First-principles data

| compound | space group | case | method | remark | result | experiment |
|---|---|---|---|---|---|---|
| Sn$_2$SSe | Pmm2, #25 | -0.75% axial strain in the [001] direction | DFT-PBE | - | theoretical energy gap 0.00 eV | - |
| Mo$_4$SSe$_7$ | Cm, #8 | +0.8% axial strain in the [010] direction | PBE+D3(BJ) | - | lattice parameter a 25.91 Å; unit cell dimension b 3.288 Å; lattice constant c 5.637 Å; density 6.863 g/cm³; average nearest-neighbor distance 2.494 Å; d$_{min}$(S–first shell) 2.400 Å | - |
| sodium copper palladium fluoride Na$_4$CuPdF$_8$ | P-1, #2 | under biaxial strain of +1.2% in the (001) plane | DFT-PBEsol | - | highest spin magnetic moment among all atomic sites 0.694 μ_B; strain energy 0.696 meV atom⁻¹; avg. in-plane stress (+ = tension) 0.693 GPa | - |
| indium arsenide InAs | Pmmn, #59 | - | DFT-PBE | doubtful | Fermi velocity averaged over the Fermi surface 10.04 10⁵ m/s | - |
| GaIn$_2$P$_2$As | P3m1, #156 | - | DFT-PBEsol | - | Voigt–Reuss–Hill shear modulus 34.92 GPa; isotropic Young's modulus in the Voigt–Reuss–Hill (VRH) scheme 89.24 GPa; elastic stiffness c11 119.4 GPa; elastic stiffness c12 43.20 GPa; elastic stiffness c13 36.39 GPa | - |
| barium strontium titanium oxide BaSr$_2$Ti$_3$O$_9$ | P-3m1, #164 | under biaxial strain of +1% in the (0001) plane | rigid-ion Morse (force field) | - | strain energy 2.837 meV atom⁻¹; avg. in-plane stress (+ = tension) 3.623 GPa | - |
| lead aluminum hafnium oxide PbAl$_2$HfO$_6$ | P4/mmm, #123 | 2 GPa | HSE06@PBE | - | theoretical lowest direct bandgap 4.130 eV | - |
| MnFeP2Te6 | - | sheet | optB86b-vdW | - | theoretical energy gap 0.00 eV | - |
| tetragonal CsPb2Br5 | I4/mcm | - | HSE06@PBE | - | theoretical lowest direct bandgap 4.199 eV | - |
| antiperovskite GaCr$_3$N | Pm-3m, #221 | +1.5% axial strain in the [111] direction | DFT (LDA) | - | cell volume per atom 10.6 Å³/atom | - |
| Ti-Nb-Co compound TiNbCo$_6$ | P4/mmm, #123 | - | r2SCAN+rVV10 | - | electronic density of states near the Fermi level (within about 0.2 eV) 0.798 states/eV per atom | - |
| Al2GeSiO7 | Cm | - | DFT-PBEsol | - | density 3.833 g/cm³; average nearest-neighbor distance 1.705 Å; lattice parameter a 6.355 Å; unit cell dimension b 7.837 Å; lattice constant c 4.924 Å; conventional-cell β 109.6 ° | - |
| lead germanide Pb$_5$Ge$_{11}$ | P3m1, #156 | under biaxial strain of +1% in the (0001) plane | DFT (r2SCAN) | doubtful: the k-mesh, or the interpolation on it, may be too coarse | electronic density of states near the Fermi level (within about 0.4 eV) 0.164 states/eV per atom | - |
| VMnFe4 | P-6m2 | +3% biaxial strain in the (0001) plane, other dimensions held | WC | doubtful | magnetization M 1.40 Bohr magnetons per atom | - |
| Ru5Rh | Pmm2 | +4.5% uniaxial strain along [100] | DFT-PBE | - | lattice parameter a 2.845 Å; unit cell dimension b 12.78 Å; lattice constant c 4.664 Å; density 11.92 g/cm³; average nearest-neighbor distance 2.637 Å; d$_{min}$(Ru–first shell) 2.626 Å | - |
| gallium aluminum arsenide GaAlAs$_2$ | P3m1, #156 | - | DFT (r2SCAN) | - | cell volume per atom 22.8 Å³/atom | - |
| ruthenium silicide RuSi | P6$_3$/mmc, #194 | - | DFT-PBEsol | - | electronic density of states near the Fermi level (within about 0.2 eV) 0.534 states/eV per atom; Fermi velocity averaged over the Fermi surface 2.383 10⁵ m/s; total-energy difference E − E_P213 273.8 meV atom⁻¹ | - |
| Li2SrSnS4 | I-42m | +1.2% uniaxial strain along [100] | PBE+D3(BJ) | - | orientationally averaged effective hole mass (harmonic average) 0.742 m0; strain energy 0.690 meV atom⁻¹; uniaxial tensile stress (negative in compression) 0.831 GPa | - |
| lead zirconium titanium oxide Pb$_3$ZrTi$_2$O$_9$ | P4/mmm, #123 | - | B3LYP | - | theoretical energy gap 3.24 eV | - |
| beta-SnAg$_8$Se$_6$ | - | under biaxial strain of -1.5% in the (001) plane | PET-MAD-S 1.6 (machine-learned potential) | - | cell volume per atom 23.1 Å³/atom | unstrained SnAg8Se6 (Pmn21): volume 22.80 Å³/atom (diffraction) |
| niobium vanadium oxide Nb$_3$VO$_8$ | P2/m, #10 | under biaxial strain of -3% in the (001) plane | SevenNet-0 (machine-learned potential) | - | cell volume per atom 12.0 Å³/atom | - |
| AgCu3Ni2Sn2 | Amm2 | +1.5% biaxial strain in the (010) plane | DFT-PBE | - | lattice parameter a 4.456 Å; unit cell dimension b 5.602 Å; lattice constant c 9.608 Å; density 9.046 g/cm³; average nearest-neighbor distance 2.657 Å; d$_{min}$(Sn–first shell) 2.682 Å | - |
| Ga$_3$NPAs | P3m1, #156 | under biaxial strain of +3.6% in the (11-20) plane | DFT-PBEsol | - | strain perpendicular to the (11-20) plane -2.639 % | - |
| barium titanium oxide BaTiO$_3$ | Pm-3m, #221 | with the lattice vectors of SrTiO$_3$ | DFT-PBE | - | average nearest-neighbor distance 2.134 Å; average Ba-site bond length (12 nearest neighbors) 2.787 Å | - |
| Re | P6$_3$/mmc, #194 | +1% axial strain in the [0001] direction | DFT-PBE | - | electronic density of states near the Fermi level (within about 0.2 eV) 0.720 states/eV per atom; Fermi velocity averaged over the Fermi surface 5.390 10⁵ m/s; strain energy 2.502 meV atom⁻¹; uniaxial tensile stress (negative in compression) 5.452 GPa | - |
| indium sulfide InS | - | 2D form, in-plane ε$_{xx}$ = ε$_{yy}$ = -1% | DFT (r2SCAN) | - | orientationally averaged effective hole mass (harmonic average) 0.575 m0 | - |
| Mg2Zn3S5 | R3m | +3% biaxial strain in the (0001) plane, other dimensions held | DFT-PBEsol | - | effective mass of electrons 0.19 m0 | - |
| ferroelectric orthorhombic HfO$_2$ | - | +1% axial strain in the [100] direction | DFT-PBEsol | without LO-TO splitting | highest phonon wavenumber at q = 0 (without LO–TO splitting) 735 cm-1 | unstrained HfO2 (P21/c): highest zone-centre phonon 773 cm⁻¹ (Raman scattering) |
| Pb$_4$GeSn$_3$ | P2, #3 | +2% axial strain in the [001] direction | DFT (LDA) | - | cell volume per atom 33.8 Å³/atom | - |
| Nb3WS4Se4 | - | sheet | DFT (LDA) | doubtful | work function 5.79 eV | - |
| MnNiTe2 | R-3m | - | optB88-vdW | doubtful | formation energy -0.02 eV per atom | - |
| Hf3S4Se2 | - | sheet | DFT-PBEsol | - | E$_{vac}$ − E$_{VBM}$ 5.96 eV | - |